First-principles data

- Ca1 O3 Sn1 (Pnma, No. 62): an optimally tuned hybrid with spin-orbit coupling calculated bandgap energy 5.05 eV [lab value: optical gap = 4.44 eV (perovskite)]
- As2 Ge2 S7 (P21/c, No. 14): HSE06 calculated bandgap energy 3.15 eV
- Ge4Se3 (P-31m): HSE06 calculated bandgap energy 0.87 eV
- ordered Mg0.5Zn0.5O (P3m1, No. 156): HSE06 calculated bandgap energy 3.37 eV [lab value: Mg0.5Zn0.5O (alloy, P63mc): band gap = 4.5 eV (film)]
- Ir1 Na1 Se2 (P63/mmc, No. 194): an optimally tuned hybrid with spin-orbit coupling calculated bandgap energy 1.33 eV
- As2 Mg4 O1 (Fd-3m, No. 227): HSE06 calculated bandgap energy 0.00 eV
- Cs1 F6 Na1 Sn1 (Pbcn, No. 60): r²SCAN calculated bandgap energy 6.41 eV
- BiAlTeO6 (P-6c2): r²SCAN calculated bandgap energy 3.37 eV